| Compound | Symmetry | System | Theory | Remark | Result | observed |
|---|---|---|---|---|---|---|
| Sn4S5Se3 | Cm | -0.5% biaxial strain in the (001) plane | GGA-PBE | - | electron effective mass 0.39 m_e | - |
| simple cubic As | - | - | AM05 | - | volume per atom 19.4 Å^3/atom | As (R-3m): volume = 21.52 Å³/atom (299 K, diffraction) |
| AlBN2 | P-4m2, no. 115 | under biaxial strain of -2.4% in the (001) plane | DFT-LDA | without LO-TO splitting | maximum zone-center phonon frequency (no LO-TO splitting) 986 cm-1 | - |
| wurtzite GaP | - | +3% (0001) biaxial strain, out-of-plane dimension fixed | GGA-PBE | - | lowest Γ-point phonon frequency excluding acoustic modes (imaginary reported as negative) 80.31 cm-1 | - |
| HfGeSi2O8 | Pmmm, no. 47 | - | GGA-PBEsol | - | volume per atom 9.6 Å^3/atom | - |
| BAl3N4 | Cm | - | r²SCAN | - | average B-site bond length (4 nearest neighbors) 1.661 Å | - |
| BeZnS2 | R3m, no. 160 | under biaxial strain of +2% in the (0001) plane | AM05 | - | electron effective mass 0.39 m_e | - |
| HfSSe | - | 2D form | vdW-DF-C09 | - | computed bandgap 0.70 eV | - |
| Sn3SiGe4 | P-43m | +1.2% biaxial strain in the (001) plane | GFN1-xTB (tight binding) | - | volume per atom 26.9 Å^3/atom | - |
| HfTi4N5 | I4/m | - | GGA-PBEsol | - | volume per atom 9.8 Å^3/atom | - |
| Rb4PtPdC4 | P-3m1, no. 164 | under biaxial strain of -1.5% in the (0001) plane | GGA-PBEsol | without LO-TO splitting | maximum zone-center phonon frequency (no LO-TO splitting) 1828 cm-1 | - |
| Ca2HfZrO6 | I4/m, no. 87 | - | GGA-PBEsol | - | formation energy from the elements -3.41 eV per atom | - |